Computed values

MnFe2Al (Fm-3m) was studied in r2SCAN (remark: not the ground state), where its density equals 6.469 g/cc, its mean nearest-neighbour distance equals 2.527 angstrom, its a-axis length equals 5.836 angstrom and its mean bond length between the Al site and its 8 nearest neighbours equals 2.527 angstrom. As measured, it has a = 5.816 Å (experiment).
Within r2SCAN, Cd2AuAg (Fm-3m, no. 225) is found to have a density of 11.75 g/cc, a mean nearest-neighbour distance of 2.897 angstrom, an a-axis length of 6.689 angstrom and a mean bond length between the Cd site and its 8 nearest neighbours of 2.897 angstrom. In experiments on Cd2AuAg (Fm-3m), a = 6.646 Å (Heusler, 24.82 Ag, 25.11 Au, 50.07 at.% Cd).
AgCd2BO4 (I-42m) was studied in r2SCAN, where its density equals 6.793 g/cc, its mean nearest-neighbour distance equals 1.779 angstrom, its a-axis length equals 4.971 angstrom, its c-axis length equals 8.062 angstrom and its mean bond length between the Cd site and its 4 nearest neighbours equals 2.182 angstrom.
Within r2SCAN, Lu4N2Te2Se (C2/m, no. 12) is found to have a density of 8.390 g/cc, a mean nearest-neighbour distance of 2.390 angstrom, an a-axis length of 13.62 angstrom, a lattice parameter b of 3.947 angstrom, a c-axis length of 10.36 angstrom and a conventional unit cell angle β of 131.0 °.
NbRh3In2 (P4/mmm) was studied in r2SCAN, where its density equals 10.78 g/cc, its mean nearest-neighbour distance equals 2.769 angstrom, its a-axis length equals 3.009 angstrom, its c-axis length equals 10.74 angstrom and its mean bond length between the In site and its 8 nearest neighbours equals 2.787 angstrom.
Within r2SCAN, ordered Sr1.75Ca0.25As (C2/m, no. 12) is found to have a density of 4.096 g/cc, a mean nearest-neighbour distance of 3.182 angstrom, an a-axis length of 6.793 angstrom, a lattice parameter b of 16.76 angstrom, a c-axis length of 6.787 angstrom and a conventional unit cell angle β of 90.06 °.
Ti10PbSi (C2/m) was studied in r2SCAN, where its density equals 5.752 g/cc, its mean nearest-neighbour distance equals 2.768 angstrom, its a-axis length equals 8.040 angstrom, its lattice parameter b equals 7.849 angstrom, its c-axis length equals 6.836 angstrom and its conventional unit cell angle β equals 107.1 °.
Within r2SCAN, Sc4MgZn3Sn4 (Imm2) is found to have a density of 5.937 g/cc, a mean nearest-neighbour distance of 2.802 angstrom, an a-axis length of 4.615 angstrom, a lattice parameter b of 13.10 angstrom, a c-axis length of 8.100 angstrom and a mean bond length between the Mg site and its 3 nearest neighbours of 2.722 angstrom.
ScTiCu4ZnAl (P4/mmm) was studied in r2SCAN, where its density equals 6.590 g/cc, its mean nearest-neighbour distance equals 2.594 angstrom, its a-axis length equals 4.244 angstrom, its c-axis length equals 6.146 angstrom and its mean bond length between the Zn site and its 8 nearest neighbours equals 2.676 angstrom.
Ag4Au2In (Cm, no. 8) was studied in r2SCAN, where its density equals 12.44 g/cc, its mean nearest-neighbour distance equals 2.900 angstrom, its a-axis length equals 9.304 angstrom, its lattice parameter b equals 4.097 angstrom, its c-axis length equals 6.645 angstrom and its conventional unit cell angle β equals 97.63 °.
Within r2SCAN, GaAsS4 (I-4, no. 82) is found to have a density of 3.115 g/cc, a mean nearest-neighbour distance of 2.200 angstrom, an a-axis length of 5.668 angstrom, a c-axis length of 9.056 angstrom and a mean bond length between the Ga site and its 4 nearest neighbours of 2.290 angstrom.
Rb2Cs2Zn4As3P (Cm, no. 8) was studied in HSE06, where its density equals 4.477 g/cc, its mean nearest-neighbour distance equals 2.859 angstrom, its a-axis length equals 23.93 angstrom, its lattice parameter b equals 4.235 angstrom, its c-axis length equals 7.337 angstrom and its conventional unit cell angle β equals 107.9 °.